* CuCeS₂ (P2₁/c): DFT (r2SCAN) mean atomic volume 20.2 Å³ per atom; vs measured: volume = 20.40 Å³/atom (diffraction)
* defect chalcopyrite zinc indium telluride, conduction electrons: r2SCAN with spin–orbit coupling absolute Seebeck coefficient S(T = 600 K) at doping level N = 1e+18 cm⁻³ -482 μV/K, absolute Seebeck coefficient S(T = 600 K) at doping level N = 1e+19 cm⁻³ -304 μV/K, absolute Seebeck coefficient S(T = 600 K) at doping level N = 1e+20 cm⁻³ -176 μV/K, absolute Seebeck coefficient S(T = 600 K) at doping level N = 1e+21 cm⁻³ -83 μV/K
* LiSrB3S6 (Cc), electrons: HSE06 with spin–orbit coupling absolute Seebeck coefficient S(T = 900 K) at doping level N = 1e+18 cm⁻³ -767 μV/K, absolute Seebeck coefficient S(T = 900 K) at doping level N = 1e+19 cm⁻³ -569 μV/K, absolute Seebeck coefficient S(T = 900 K) at doping level N = 1e+20 cm⁻³ -370 μV/K, absolute Seebeck coefficient S(T = 900 K) at doping level N = 1e+21 cm⁻³ -170 μV/K
* HfAg₄Te₄ (I-42m), at 300 K: r2SCAN+rVV10 third- to second-order force ratio F3/F2 in percent at classical thermal displacements 23, four-phonon scattering as a percentage of all scattering of heat-carrying phonons 29, 100 × κC/(κP + κC) 10
* Y2NBr2Cl (C2/m), at 600 K: r2SCAN+rVV10 median free path of the heat carriers 11 nm, median heat-carrier speed 2.1 km/s, median phonon lifetime (heat-carrying modes) 5.2 ps
* Ba3AlSb3 (Cmce): r2SCAN with spin–orbit coupling (remark: The undoped crystal's own electrons and holes change the coefficient by 10 μV/K or more up to 10¹⁸ per cm³ at 600 K and up to 10¹⁹ at 900 K, and the second set's often at heavier doping and lower temperature too. Those values hang on the gap, and on giving electrons and holes the same relaxation time. r2SCAN usually makes a gap too narrow. HSE06 gives these bands a gap of 0.80 eV) intrinsic σ/τ at 300 K 8e-06 ×10¹⁸ per Ω m s, intrinsic σ/τ at 600 K 0.010 ×10¹⁸ per Ω m s, intrinsic σ/τ at 900 K 0.14 ×10¹⁸ per Ω m s
* TlSm (Pm-3m): DFT (r2SCAN) pressure coefficient of the highest-frequency mode 3.3 cm-1/GPa, Gruneisen parameter of the highest phonon mode 2.50, minimum of −∂ln ωi/∂ln V over modes with ωi ≥ 50 cm-1 2.5, volumetric elastic modulus 59 GPa
* wurtzite magnesium telluride, conduction electrons: PBEsol on HSE06 bands with spin–orbit coupling m*_DOS (all valleys, 300 K) 0.18 m0, 300 K effective density of states of the band 0.20 ×10¹⁹ per cm³, calculated Seebeck coefficient S at 300 K and 1 × 10¹⁸ cm⁻³ -240 μV/K, PF_max (model, 300 K) 4.2 μW/(cm K²), high-frequency dielectric constant 5.00, total dielectric constant (electronic + ionic) 7.4